Longitudinal speed of sound, by material and method

zinc-blende AlSb. Experiment gives 4.85 km/s (298 K) and 4.91 km/s. Calculations give 4.536 km/s with PET-MAD-S 1.6 (machine-learned potential), 4.594 km/s with SOGGA11, 4.69 km/s with vdW-DF-cx, 4.73 km/s with LDA, 4.867 km/s with r²SCAN, 4.643 km/s with PET-OMat-S+D3(BJ) (machine-learned potential), 4.64 km/s with GGA-PBE and 4.681 km/s with GGA-PBEsol.

zinc-blende GaSb (F-43m). In the lab it is 4.3 km/s. Calculations give 4.212 km/s with MS2, 3.78 km/s with BLYP, 3.956 km/s with GGA-PBE, 4.024 km/s with PET-OMat-S+D3(BJ) (machine-learned potential), 4.02 km/s with vdW-DF-cx, 4.25 km/s with SCAN, 4.077 km/s with GGA-PBEsol and 4.15 km/s with r²SCAN.

breyite (CaSiO3). Experiment gives 7.48 km/s (wollastonite). Calculations give 6.75 km/s with r²SCAN.

rhombohedral Sb2Te3. In the lab it is 2.95 km/s (polycrystal, 300 K, resonant ultrasound) and 2900 m/s, or 2.9 km/s (bulk reference value). Calculations give 3.45 km/s with LDA, 2.32 km/s with GGA-PBE, 3.26 km/s with GGA-PBEsol, 3.52 km/s with revPBE+D3, 3.19 km/s with rVV10, 2.38 km/s with r²SCAN, 2.56 km/s with OFR2 and 3.01 km/s with r²SCAN+D3.